Computed values

- Cd3Zn5Te8 in R3m: bond-order (force field) C44 19.03 GPa, isotropic Poisson ratio (VRH) 0.328, polycrystalline longitudinal elastic wave velocity v_l 3.381 km/s, transverse sound velocity v_t of the polycrystalline aggregate 1.713 km/s, elastic-constant Debye temperature T_D 184.5 K
- PdNi3Ge2 in P4mm: PBEsol R(589 nm) 54.49 %, real refractive index (589 nm) 3.041, k (589 nm) 3.225, real refractive index (193 nm) 1.535, k (193 nm) 1.920
- Cu2GeSe3 in Cm: PBEsol formation energy -0.2 eV/atom [measured: Cu2GeSe3 (Cc): formation enthalpy -170 kJ/mol (at 298 K, by electromotive force measurements)]
- LaYSbBi in R3m, uniaxially strained by +2% along [11-20]: PET-MAD-S 1.6 (machine-learned potential) strain-induced change in total energy 2.037 meV per atom, uniaxial stress (tension positive) 1.025 GPa
- ScCr2B6 in P6/mmm: SevenNet-l3i5 (machine-learned potential) softest optical mode frequency at q = 0 (negative if unstable) -88.74 cm^-1
- ordered Ga0.5Al0.5Sb0.5As0.5 in Pmm2: HSE06 calculated minimum direct band gap 0.983 eV
- OsTlBr6 in R-3m, uniaxially strained by -0.75% along [11-20]: PBEsol maximum site-projected spin moment 1.603 Bohr magnetons, strain-induced change in total energy 0.023 meV per atom, uniaxial stress (tension positive) -0.024 GPa
- Cu2TlAlSe4 in Fmm2: HSE06 calculated E_gap 0.4 eV
- C2H3P in Cmc21: LDA average electron effective mass 0.98 m0
- Fr2NiH4 in I4/mmm, at 1.5 GPa: HSE06 average electron effective mass 0.49 m0
- ZrNi2Si5 in I4/mmm: AM05 electronic DOS in a window of about ±0.2 eV centered on the Fermi energy 0.584 states/eV per atom
- NbMoSeTe3 in P-6m2, under uniaxial strain of -2.25% in the [1-100] direction, other dimensions fixed: vdW-DF-cx electronic DOS in a window of about ±0.4 eV centered on the Fermi energy 0.560 states/eV per atom